Simulation summary

compound & symmetry & system & theory & result & observed \\
\hline
vacancy-ordered double perovskite Cs2ZrBr6 & Fm-3m & - & DFT-LDA & maximum zone-centre vibrational frequency of the computational cell 234.4 1/cm & - \\
RbFeSe2 & C2/c & +0.8% biaxial strain in the (010) plane & r2SCAN meta-GGA & maximum zone-centre vibrational frequency of the computational cell 297.0 1/cm; largest local magnetic moment (spin contribution) 3.445 μ_B; E_strained − E_unstrained 0.565 meV/atom; avg. in-plane stress (+ = tension) 0.366 GPa & unstrained RbFeSe2 (C2/c): ordered moment 2.66 μB (powder, for Fe, neutron diffraction) \\
RbPbSbBr2Cl4 & C2 & - & HSE06 hybrid DFT & maximum zone-centre vibrational frequency of the computational cell 230.9 1/cm; energy relative to the composition-weighted average of RbPbSbCl6 and RbPbSbBr6 in their P312 forms -0.613 meV/atom & - \\
AsSeCl & P21/m & - & HSE06+D3(BJ) & maximum zone-centre vibrational frequency of the computational cell 287.5 1/cm & - \\
La4LuSc3O12 & P-1 & - & DFT (PBEsol) & maximum zone-centre vibrational frequency of the computational cell 654.7 1/cm; energy relative to the composition-weighted average of LaLuO3 and LaScO3 in their Pnma forms 6.072 meV/atom & - \\
Hg3In3As2PSe3 & Cm & - & N12 & maximum zone-centre vibrational frequency of the computational cell 312.3 1/cm; energy relative to the composition-weighted average of HgInAsSe and HgInPSe in their R3m forms 0.425 meV/atom & - \\
Y4Cu3AgSn2 & Cm & - & SevenNet-0 (machine-learned potential) & maximum zone-centre vibrational frequency of the computational cell 179.4 1/cm & - \\
SrCuF4 & I4/mcm & - & DFT (PBEsol) & maximum zone-centre vibrational frequency of the computational cell 486.1 1/cm; largest local magnetic moment (spin contribution) 0.709 μ_B & - \\
ZnPb3Te4 & P-43m & - & DFT (PBEsol) & maximum zone-centre vibrational frequency of the computational cell 140.3 1/cm & - \\
ordered Sr0.5Ca0.5Mg & C2/m & - & SevenNet-0 (machine-learned potential) & maximum zone-centre vibrational frequency of the computational cell 156.0 1/cm & - \\
Rh2FeGa & P4/mmm & - & MACE-MPA-0 (machine-learned potential) & maximum zone-centre vibrational frequency of the computational cell 253.4 1/cm & - \\
Ba2SrIn2As3P & Cm & - & HSE06 hybrid DFT & maximum zone-centre vibrational frequency of the computational cell 250.4 1/cm; energy relative to the composition-weighted average of Ba2SrIn2As4 and Ba2SrIn2P4 in their C2/m forms 5.991 meV/atom & - \\